hexagonal TaN (space group #186) by r2SCAN => N(E) within ~0.2 eV of EF 0.167 states/eV per atom, mean Fermi velocity ⟨vF⟩ 2.836 10⁵ m/s, Drude plasma energy ħω_p averaged over directions 1.847 eV, in-plane Drude plasma frequency 1.935 eV, c-axis Drude plasma frequency 1.655 eV, directionally averaged resistivity–mean free path product 46.97 10⁻¹⁶ Ω m²
cubic MgKH3 (space group #221) by HSE06@PBE => computed band gap 3.63 eV
hexagonal MoHf3N4 (space group #187), in the Nb3MoN4 lattice by PBEsol => ab-plane electron-phonon resistivity at 300 K 66.97 μΩ·cm, c-axis electron-phonon resistivity at 300 K 60.00 μΩ·cm, total EPC strength λ 1.040, conduction-electron mean free path at 300 K 2.212 nm
w-BN (space group #186), (11-20) plane strained biaxially by -0.8% by PBEsol => Poisson's ratio from the Hill-averaged bulk and shear moduli 0.131, polycrystalline P-wave velocity 16.24 km/s, polycrystalline shear wave velocity 10.59 km/s, θD from elastic constants 1923 K [measured: BN (F-43m): Poisson's ratio 0.12 (single crystal, dense-aggregate value from single-crystal elastic constants); unstrained BN (w-BN (wurtzite), P63mc): Debye temperature 1460 K; unstrained BN (wurtzite, P63mc): longitudinal speed of sound 16000 m/s (orientational average, inelastic X-ray scattering), transverse speed of sound 11450 m/s (orientational average, inelastic X-ray scattering)]
OsB2 (space group P63/mmc) by PBE => wavenumber of the lowest-lying optical phonon at the Brillouin zone centre (negative if imaginary) 128.3 cm^-1
rutile GeO2, +1.5% equibiaxial strain in (001), other strain components zero by PBEsol => computed min. direct gap 1.295 eV [measured: unstrained GeO2 (rutile, P42/mnm): band gap 4.6 eV (single crystal, spectroscopic ellipsometry)]
tetragonal ZnCdS2 (space group #115), under 2 GPa by PBEsol+D3(BJ)+SOC => average electron effective mass 0.14 m0
tetragonal GePbC2 (space group #115) by LDA => wavenumber of the lowest-lying optical phonon at the Brillouin zone centre (negative if imaginary) 153.8 cm^-1